Computed values

SnGe3Se2Te2 [R3m] | r²SCAN+rVV10 | length of lattice vector a: 4.121 Å | unit-cell edge length c: 42.69 Å | density: 5.948 g/cc | average nearest-neighbour interatomic distance: 2.778 Å | shortest bond length from Ge to its first coordination sphere: 2.689 Å | largest Ge–ligand distance in the first coordination shell: 3.197 Å
VNi2Si3 [R3m] | DFT (r2SCAN) | length of lattice vector a: 3.765 Å | unit-cell edge length c: 19.33 Å | density: 5.304 g/cc | average nearest-neighbour interatomic distance: 2.321 Å
CdHg3Mg4S2Se6 [Cm], +1% uniaxial strain along [010] | hybrid DFT (HSE06) | length of lattice vector a: 28.43 Å | unit cell dimension b: 4.296 Å | unit-cell edge length c: 7.329 Å | density: 5.183 g/cc | average nearest-neighbour interatomic distance: 2.565 Å | shortest bond length from S to its first coordination sphere: 2.453 Å
KPrO2 [R-3m] | DFT (PBEsol) | length of lattice vector a: 3.578 Å | unit-cell edge length c: 18.49 Å | density: 5.152 g/cc | average nearest-neighbour interatomic distance: 2.485 Å; vs measured: a = 3.64, c = 18.65 Å (diffraction)